Computed values

Crystal	Space group	System	measured	Functional	Remark	Result
NbRu2Ni	P4/mmm	-	-	MACE-MPA-0 (machine-learned potential)	-	elastic constant C44 128.8 GPa; VRH Poisson's ratio 0.324; aggregate compressional wave velocity VP 6.143 km s⁻¹; transverse wave speed cT in a polycrystalline solid 3.137 km s⁻¹; Debye characteristic temperature from elastic data 433.6 K
ordered Rb0.5K0.5Br	Fm-3m	-	-	PET-OMat-S+D3(BJ) (machine-learned potential)	-	ΔHf -1.97 eV/atom
zinc blende aluminum phosphide	F-43m	(110) plane strained biaxially by -1%	unstrained AlP (F-43m): band gap 2.45 eV (300 K, indirect)	HSE06	-	calculated E_gap 2.20 eV
Mg2In2O5	R3m	-	-	SCAN+rVV10	doubtful	hole effective mass mh* harmonically averaged over directions 2.464 m0
TiPdGeSi	Pmn21	-	-	r2SCAN	-	volume 16.0 Å³ per atom
ordered In0.25Ga0.75P0.5Sb0.5	C2	-	-	r2SCAN	-	unit-cell parameter a 13.05 angstrom; unit cell dimension b 5.902 angstrom; lattice constant c 5.912 angstrom; mass density 5.120 g/cm³; mean NN distance 2.469 angstrom; angle β between the conventional lattice vectors a and c 116.3 deg
1T-vanadium ditelluride	-	shear strain of +2.25% between the [1-100] and [11-20] directions	-	LDA	-	electronic density of states near the Fermi level (within about 0.2 eV) 0.869 states/eV per atom; ⟨vF⟩ 2.480 10⁵ m/s; spin polarisation in the vicinity of the Fermi level 8.46 %; largest atomic spin magnetic moment 0.689 μB
Be2PbS3	P-3m1	-	-	LDA	-	electronic density of states near the Fermi level (within about 0.2 eV) 0.099 states/eV per atom
TiNiCuAl	P63mc	-	-	EAM (force field)	-	bulk modulus K 78 GPa
Au2InAlS2Se2	C2	-	-	MACE-MPA-0+D3(BJ) (machine-learned potential)	-	ΔHf -0.44 eV/atom
K2NaH2F	Cm	-	-	r2SCAN	-	wavenumber of the lowest-lying optical phonon at the Brillouin zone centre (negative if imaginary) 59.47 1/cm; average electronic part of the relative permittivity 2.423; directionally averaged long-wavelength refractive index 1.556
Sr2NbO4	I4/mmm	+1% uniaxial strain along [110]	-	HSEsol	-	electronic density of states near the Fermi level (within about 0.2 eV) 0.270 states/eV per atom; ΔE vs. the undeformed cell 0.543 meV atom⁻¹; uniaxial stress σ (positive in tension) 1.216 GPa
FeCoPt2	P4/mmm	-	-	AM05	-	calculated E_gap 0.00 eV
Cs2SiP2	Ibam	-	volume 32.66 Å³/atom (diffraction)	PBEsol+D3(BJ)	-	volume 30.0 Å³ per atom
Ti2SiN	R-3m	-	-	PBEsol+DMFT	-	largest long-lived d-shell local moment in the paramagnetic state 0.145 μB; largest instantaneous d-shell magnetic moment 1.557 μB; QP mass enhancement 1.181
ordered In0.25Ga0.75Se0.875S0.125	P3m1	(0001) plane strained biaxially by -0.5%	-	optB86b-vdW	-	calculated smallest valence-to-conduction band gap at the same k-point 0.785 eV